RbScS2 (R-3m): theory against experiment

Volume. Calculations give 24.64 Å³/atom with GGA-PBE, 24.32 Å³/atom with HSE06 hybrid DFT, 23.85 Å³/atom with the RPA on the volume (on PBEsol's orbitals), 24 Å³/atom with r2SCAN+D3(BJ)-ATM, 24.36 Å³/atom with PET-MAD-S 1.6 (machine-learned potential), 23.98 Å³/atom with r2SCAN+rVV10, 22.64 Å³/atom with DFT-LDA, 24.66 Å³/atom with MACE-MPA-0 (machine-learned potential), 24.69 Å³/atom with PET-OMat-S (machine-learned potential), 23.53 Å³/atom with WC, 23.49 Å³/atom with GGA-PBEsol, 23.49 Å³/atom with PET-OMAD-S (machine-learned potential), 24.35 Å³/atom with r2SCAN meta-GGA and 24.32 Å³/atom with optB88-vdW. Measurements give 23.98 Å³/atom (293 K, diffraction).

Lattice constant a. Calculations give 3.85 Å with HSE06 hybrid DFT and 3.807 Å with GGA-PBEsol. Experiment gives 3.83 Å (single crystal, single-crystal X-ray diffraction).

Lattice constant c. Calculations give 22.72 Å with HSE06 hybrid DFT and 22.46 Å with GGA-PBEsol. Measurements give 22.656 Å (293 K, diffraction).